Simulation summary

Task: estimate the HSE06 result for glaserite-type tripotassium sodium diselenate.
Answer: computed smallest direct gap 5.96 eV

Task: estimate the HSE06 result for CuSe$_2$Br (P2$_1$/c, #14).
Answer: computed energy band gap 1.63 eV

Task: estimate the r2SCAN+rVV10 result for a (111) slab of Mg$_2$AlTeI$_5$ (Cm, #8).
Answer: surface energy γ 0.20 J m-2

Q: What does learned potential, on a structure that it relaxed and DFT didn't give for a (10$\bar{1}$0) slab of Mg$_2$In (P$\bar{6}$2m, #189)?
A: The E$_{ads}$(H) (MLIP relaxation and energy) is -0.25 eV, the adsorption energy E$_{ads}$ of CH$_3$ (structure optimized and energy computed with a machine-learning interatomic potential) is 0.61 eV and the adsorption energy difference E$_{ads}$(H) − E$_{ads}$(CH$_3$) from MLIP relaxations is -0.87 eV.

Q: What does r2SCAN+rVV10 give for tungsten diarsenide (WAs$_2$) (C2/m, #12)?
A: The E$_{form}$ is -0.10 eV/atom.

Q: What does r2SCAN+rVV10 give for Ba$_2$CuO$_2$Br (R$\bar{3}$m, #166)?
A: The mean atomic volume is 25.7 Å^3/atom.
Experimentally, it has a volume of 25.94 Å³/atom (diffraction).

Task: estimate the r2SCAN+rVV10 result for Sc$_2$NbSb$_2$ (P4/nmm, #129).
Answer: E$_{form}$ -0.83 eV/atom

Q: What does r2SCAN give for the neutral O vacancy in barium iron niobate (Ba$_2$FeNbO$_6$) (Fm$\bar{3}$m, #225) (O-rich)?
A: The defect formation enthalpy ΔH$_f$ is 4.23 eV.

Task: estimate the r2SCAN+rVV10 result for Ti$_3$SnB (Pm$\bar{3}$m, #221).
Answer: density ρ 5.73 g cm⁻³, energy relative to the most stable decomposition products 65 meV/atom, E$_{coh}$ 5.45 eV/atom and DOS(E$_F$) 0.63 per eV per atom

Q: What does r2SCAN give for Si: silicon with 1 As added and 2 Si removed, structure c27df4?
A: The total energy change from the initial state is -1.00 eV.

Task: estimate the VASP (PBEsol, Makov-Payne) result for Sn-doped Al$_{23}$Ga$_{25}$N$_{48}$ under −1% strain.
Answer: (+1/−1) charge transition level (CTL) depth -0.247 eV and effective correlation energy U 0.579 eV

Task: estimate the PBEsol result for NbN on nitride planes Al·Al·Al·Al·Al·Al·Al·In·Al·Al·Al·Al on GaN at +0% strain (remark: planes in order from the GaN).
Answer: sheet carrier density 12.6 10¹²/cm², min. buckling of a nitride atomic layer 0.56 Å, depth of the 2DEG in the channel 13.2 Å and subband energy separation 0.320 eV

Q: What does VASP (RPBE) give for the Pd/Ni/Rh(111) surface (T = 100 °C)?
A: The center of the d band is -1.94 eV, the min. ΔE$_{ex}$ with the 2nd layer is 0.54 eV, the metal–CO stretching wavenumber at the top site is 388 cm^-1 and the CO surface coverage is 0.23 ML.

Q: What does r2SCAN+rVV10 give for scrutinyite (lead dioxide)?
A: The density ρ is 9.79 g cm⁻³, the energy relative to the most stable decomposition products is -57 meV/atom and the E$_{coh}$ is 3.96 eV/atom.
In experiments on it, the density is 9.8 g/cm³ (α (columbite), X-ray). In experiments on PbO2 (P42/mnm), the cohesive energy is 970.7 kJ/mol (298 K).

Q: What does r2SCAN give for the (110) surface of Pt2ZrSn (Fm-3m) (remark: perhaps lowered by a distortion)?
A: The surface energy γ is 1.12 J m-2.

Task: estimate the r2SCAN result for lead hexafluorozirconate (PbZrF$_6$) (Cmme, #67).
Answer: E$_{form}$ -3.54 eV/atom

Task: estimate the r2SCAN result for the (112) surface of Pt5ZnP (P4/mmm).
Answer: surface energy γ 1.57 J m-2

Task: estimate the VASP (PBEsol with hybrid band edges) result for 10^18.8 cm⁻³ Na-doped SnS from growth at 350 °C and anion share 1.
Answer: log10 p (cm^-3) 18.87, acceptor ionization energy 0.00140 eV and supersaturation in energy terms -0.281 eV

Task: estimate the PBE result for ThSn$_3$N (R$\bar{3}$m, #166).
Answer: density ρ 7.75 g cm⁻³, energy relative to the most stable decomposition products 38 meV/atom, E$_{coh}$ 4.82 eV/atom and DOS(E$_F$) 0.37 per eV per atom

Q: What does r2SCAN give for Hf$_4$N$_5$ (I4/m, #87)?
A: The average surface energy γ$_{avg}$ of the Wulff particle is 1.43 J m-2, the percentage of total facet area from the dominant form in the equilibrium morphology is 61 %, the flatness of the equilibrium crystal habit is 1, the elongation of the crystal's equilibrium form is 1.01, the Wulff shape sphericity Ψ is 0.83 and the 5 nm particle formation energy is -1.693 eV/atom.

Task: estimate the PBE result for CsCu$_2$Se$_2$ (I4/mmm, #139).
Answer: mean atomic volume 24.7 Å^3/atom

Task: estimate the VASP (PBE) result for the Si(111) surface with 2/3 ML H and 1/3 ML SH at a strain of −1.9%.
Answer: surface grafting energy -0.125 eV per site, ionization energy I 4.67 eV and electron affinity 4.30 eV

Task: estimate the DFT code (r2SCAN) result for GaAs, doped with 10^18 cm⁻³ Zn, grown at 800 °C with anion share 0.15.
Answer: log10 p (cm^-3) 17.94, log10 dopant solubility [cm^-3] 20.10 and supersaturation in energy terms -0.887 eV

Task: estimate the an optimally tuned hybrid result for beryllium silicate (Be$_2$SiO$_4$) (R$\bar{3}$, #148).
Answer: computed energy band gap 9.93 eV
When it is measured, the band gap is 8.5 eV (single crystal, 300 K, estimate from VUV reflection and luminescence excitation spectra).